DFT results

- hexagonal AlCa2Zn3 (space group P63/mmc, no. 194): GGA-PBEsol volume per atom 19 Å³ per atom
- orthorhombic CdMgSSe (space group Pmn21, no. 31): r2SCAN meta-GGA volume per atom 26 Å³ per atom
- monoclinic BiSb3SeTe5 (space group Cm, no. 8): rev-vdW-DF2 volume per atom 32 Å³ per atom
- monoclinic strontium acetylide (space group C2/m, no. 12): HSE06 hybrid DFT volume per atom 19 Å³ per atom; vs lab value: SrC2 (I4/mmm): volume = 19.09 Å³/atom (diffraction)
- Pd8In (space group I4/mmm): GGA-PBEsol volume per atom 15 Å³ per atom
- monoclinic GaGe3Ta4V4 (space group P2/m, no. 10): GGA-PBEsol volume per atom 15 Å³ per atom
- monoclinic Au4Pt4Ti (space group Cm, no. 8): HSE06 hybrid DFT volume per atom 16 Å³ per atom
- YPtGa2Al4 (space group P4/mmm): MACE-MPA-0 (machine-learned potential) volume per atom 19 Å³ per atom
- monoclinic S10Ta3V (space group Pm, no. 6): r²SCAN+D3(BJ)+SOC volume per atom 27 Å³ per atom
- tetragonal AgHf (space group P4/nmm, no. 129): r2SCAN meta-GGA volume per atom 19 Å³ per atom
- cubic dicalcium stannide: GGA-PBEsol volume per atom 35 Å³ per atom
- monoclinic Ag5Au7 (space group C2/m, no. 12): r2SCAN meta-GGA volume per atom 17 Å³ per atom
- orthorhombic BiSc4Se3 (space group Fmmm, no. 69): GGA-PBEsol volume per atom 21 Å³ per atom
- tetragonal Mo2RhTa3 (space group P4/mmm, no. 123): GGA-PBEsol volume per atom 16 Å³ per atom
- orthorhombic Cl3Li2Tl (space group Immm, no. 71): PET-OMat-S (machine-learned potential) volume per atom 23 Å³ per atom
- monoclinic Ag3Ba2O6Sr (space group C2/m, no. 12): vdW-DF volume per atom 17 Å³ per atom